First-principles data

Calculations on wurtzite MgTe with SCAN yield a volume per atom of 33.7 Å³/atom. Experimentally, it has a volume of 32.42 Å³/atom (diffraction).

With r²SCAN, we obtain for C [Fd-3m] (at 3 GPa) a volume per atom of 5.6 Å³/atom. As measured, C (Fd-3m) at ambient pressure has a volume of 5.67 Å³/atom (303 K, diffraction).

With LDA, we obtain for ZnLa [Pm-3m, cubic] a volume per atom of 24.3 Å³/atom. Experiment gives ZnLa (Pm-3m) a volume of 26.37 Å³/atom (diffraction).

With PET-OMat-S (machine-learned potential), we obtain for Pt2Ga3 [P-3m1, trigonal] a volume per atom of 17.0 Å³/atom. In the lab, Pt2Ga3 (P-3m1) shows a volume of 15.95 Å³/atom (diffraction).

Calculations on delta-Al3Ni2 [P-3m1, trigonal] with PET-MAD-S 1.6 (machine-learned potential) yield a volume per atom of 13.5 Å³/atom.

With GFN1-xTB (tight binding), we obtain for tetragonal PtS (biaxial ε∥ = -1.5%, (001) plane) (remark: doubtful: it relaxed to a cell whose proportions differ from the given one's by over 8%) a volume per atom of 18.4 Å³/atom. As measured, unstrained PtS (P42/mmc) has a volume of 18.36 Å³/atom (diffraction).

With LDA, we obtain for beta-PdCu (uniaxial [110] strain of -2%) a volume per atom of 12.6 Å³/atom. Experiment gives unstrained PdCu (Pm-3m) a volume of 13.34 Å³/atom (diffraction).

With vdW-DF2, we obtain for Ga4PAs3 [P-43m] a volume per atom of 25.4 Å³/atom.

Calculations on YSeH [P-6m2, hexagonal] (uniaxial [11-20] strain of +1.6%) with MACE-MPA-0+D3(BJ) (machine-learned potential) yield a volume per atom of 16.5 Å³/atom.

With r²SCAN, we obtain for gamma-TiCu (biaxial ε∥ = -2.4%, (110) plane) a volume per atom of 13.6 Å³/atom. Experiment gives unstrained TiCu (P4/nmm) a volume of 14.22 Å³/atom (diffraction).

With GGA-PBE, we obtain for VTaN2 [Imm2, orthorhombic] a volume per atom of 9.9 Å³/atom.

With r²SCAN, we obtain for BeCdSeTe [Pmm2, orthorhombic] a volume per atom of 25.4 Å³/atom.

Calculations on Ta3NbRu4Sb4 [P-43m, cubic] with GGA-PBEsol yield a volume per atom of 19.1 Å³/atom.

With PET-MAD-S 1.6+D3(BJ) (machine-learned potential), we obtain for hexagonal InGaO3 (pressure: 9 GPa) a volume per atom of 10.9 Å³/atom. Experimentally, InGaO3 (P63/mmc) at ambient pressure has a volume of 11.42 Å³/atom (diffraction).

Calculations on ordered AlAs0.5Sb0.5 [P-4m2, tetragonal] (pressure: 2 GPa) with GGA-PBEsol yield a volume per atom of 25.2 Å³/atom.

Calculations on Sc4S3N [Pm-3m, cubic] with GGA-PBEsol yield a volume per atom of 15.7 Å³/atom.

With PBEsol+D3, we obtain for CaAlSiH [P3m1, trigonal] (biaxial ε∥ = -2%, (0001) plane) a volume per atom of 16.2 Å³/atom.

With non-SCC DFTB (tight binding), we obtain for BN [F-43m] (-2% biaxial strain in the (111) plane) a volume per atom of 6.1 Å³/atom. Measurements on unstrained BN (F-43m) find a volume of 5.91 Å³/atom (diffraction).

With SevenNet-0 (machine-learned potential), we obtain for LiI [Fm-3m, cubic] a volume per atom of 27.3 Å³/atom. As measured, it has a volume of 27.00 Å³/atom (diffraction).

Calculations on rutile SnO2 [P42/mnm] with GGA-PBE yield a volume per atom of 12.7 Å³/atom. Experimentally, SnO2 (P42/mnm) has a volume of 11.92 Å³/atom (diffraction).

Calculations on AlBNAs [R3m, rhombohedral] (pressure: 6 GPa) with PET-OMat-S (machine-learned potential) yield a volume per atom of 12.2 Å³/atom.

With r²SCAN, we obtain for Ti3NbN4 [P4/mmm, tetragonal] a volume per atom of 9.8 Å³/atom.

With SevenNet-l3i5 (machine-learned potential), we obtain for NaTaN2 [R-3m] a volume per atom of 12.2 Å³/atom.

With GFN1-xTB (tight binding), we obtain for rock-salt PbSe [Fm-3m, cubic] a volume per atom of 26.0 Å³/atom. When it is measured, the volume is 28.71 Å³/atom (diffraction).